Simulation summary

| formula | space group | case | lab value | functional | result |
|---|---|---|---|---|---|
| Sc2InAlN4 | P3m1 | - | - | DFT-LDA | formation energy -1.6 eV per atom |
| WTiSi2 | Pmm2 | +1% (001) biaxial strain | - | PET-MAD-S 1.6 (machine-learned potential) | volume 15 Å³ per atom |
| B2 ScPt | Pm-3m | - | volume 17.45 Å³/atom (diffraction) | DFT (PBEsol) | volume 17 Å³ per atom |
| WTe2 | - | ultrathin sheet, uniaxial strain ε_xx = +3%, x ∥ shortest lattice vector | - | WC | mean electron effective mass 0.30 electron masses |
| TiAl | P-6m2 | - | - | DFT (PBE) | density of states within about 0.2 eV of the Fermi level 1.282 states/eV per atom; mean Fermi velocity 2.929 10⁵ m/s |
| Ta2Nb2As4SbP3 | Cm | -1.5% (010) biaxial strain | - | DFT (PBEsol) | volume 17 Å³ per atom |
| TiReFeIr | P4mm | with the lattice vectors of TiReFeCo | - | TPSS | net magnetic moment 0.4 μB per atom |
| ZnO | P42/mnm | - | ZnO (zincite, P63mc): bulk modulus 141.1 GPa (adiabatic) | SevenNet-l3i5+D3(BJ) (machine-learned potential) | bulk modulus 123 GPa |